crystal & space group & system & method & result & observed \\
\hline
BiInO$_{4}$ & Cmmm & Li in an interstitial position & r²SCAN & binding energy of an extra lithium atom to the host lattice 3.41 eV; insertion voltage for a single Li atom 3.41 V; ΔV on adding one Li atom 9.6 Å3; Li-induced change in net cell magnetic moment (one atom added) 0.00 μB & - \\
Cd$_{4}$Te$_{2}$SeS & I$\bar{4}$2m & (102) surface plane & r2SCAN+rVV10 & ionization energy 5.75 eV & - \\
ZrSi$_{2}$O$_{6}$ & C2/c & - & G0W0@r2SCAN (with r2SCAN's spin-orbit coupling added) & minimum vertical band gap from one-shot GW with spin-orbit coupling 8.42 eV; calculated direct QP gap minus fundamental QP gap (G_0W_0, SOC included) 0.14 eV & - \\
Cu$_{2}$ZnGeTe$_{2}$S$_{2}$ & C2 & - & HSE06+D3 & calculated smallest direct gap 1.26 eV; calculated band gap with SOC 1.17 eV; ρ$_{calc}$ 5.58 g/cm3; energy above the lowest-energy combination of other phases 40 meV per atom & - \\
LaAl2Si2 & P-3m1 & - & r²SCAN & K$_{0}$ 77 GPa & - \\
Sr2Al2SiO7 & Cmm2 & - & r²SCAN & mean atomic volume 13.5 A^3/atom & - \\
Sc$_{7}$Ge$_{2}$Te$_{2}$ & Imm2 & - & r2SCAN+rVV10 & ρ$_{calc}$ 4.86 g/cm3; energy above the lowest-energy combination of other phases 41 meV per atom; atomization energy per atom 4.81 eV/atom; N(E$_{F}$) 0.57 per eV per atom & - \\
Li$_{3}$Mg$_{2}$Hg & Amm2 & - & r2SCAN+rVV10 & shear elastic modulus 20 GPa; modulus of elasticity 50 GPa & - \\
Mg2Si & Fm-3m & - & HSE06 & calculated band-gap energy 0.56 eV & band gap = 0.77 eV (antifluorite, 0 K, indirect) \\
BaZnO2 & P3121 & - & HSE06 & calculated smallest direct gap 3.96 eV & - \\
La2SbN & P21/m & (001) surface, slab: large & the study of adsorption in HSE06 (starting from r2SCAN's structures) & CO adsorption energy (HSE06) -0.17 eV & - \\
YRh$_{2}$Ge$_{2}$ & I4/mmm & - & PBEsol & mean atomic volume 17.1 A^3/atom & volume = 17.18 Å³/atom (diffraction) \\
CaCuAs & P6$_{3}$/mmc & - & the study of doping limits (r2SCAN, against HSE06's band edges) & n-type Fermi-level limit below E$_{C}$ 0.583 eV; p-type doping limit relative to the valence band maximum -1.76 eV & - \\
CaZn$_{15}$Ge$_{16}$O$_{48}$ & R3 & - & r2SCANh & mean atomic volume 9.9 A^3/atom & - \\
BeZnSi2As4 & I-4 & - & HSE06 & calculated band-gap energy 1.76 eV & - \\
KNaLaNbO$_{5}$ & P4/nmm & - & HSE06 & formation energy per atom -2.78 eV/atom & - \\
CaCu$_{9}$Ga$_{2}$ & I4$_{1}$/amd & compare: mixture & RPBE against the same mixture relaxed again & ΔE$_{RPBE}$ vs. competing-phase mixture 0.0 meV per atom & - \\
SrMg$_{6}$Ga$_{2}$ & C2/m & - & r²SCAN & shear elastic modulus 19 GPa; modulus of elasticity 50 GPa & - \\
Ba$_{2}$BiIrO$_{6}$ & R$\bar{3}$ & - & r2SCAN+rVV10 & mean atomic volume 15.1 A^3/atom & - \\
BaMnGaF$_{7}$ & C2/c & - & r2SCAN+U & mean atomic volume 13.3 A^3/atom & volume = 13.45 Å³/atom (293 K, diffraction) \\
Ca$_{7}$Ag$_{16}$SnTe$_{16}$ & P$\bar{3}$m1 & - & HSEsol & calculated band-gap energy 1.65 eV & - \\
Lu$_{7}$InW$_{8}$O$_{32}$ & C2 & - & r2SCAN+U & maximum magnetic moment on an individual atom 0.40 μB; volume magnetization μ$_{0M}$ 0.00 T; min(E$_{non}$-FM) − E$_{FM}$ -4 meV per magnetic atom & - \\
ZrTi2N & P63/mmc & (10-13) surface & r²SCAN & work function φ 3.95 eV & - \\
La$_{3}$Ni$_{6}$Al$_{2}$ & Im$\bar{3}$m & - & r²SCAN & ρ$_{calc}$ 7.14 g/cm3; energy above the lowest-energy combination of other phases 63 meV per atom; atomization energy per atom 4.64 eV/atom; N(E$_{F}$) 0.43 per eV per atom & - \\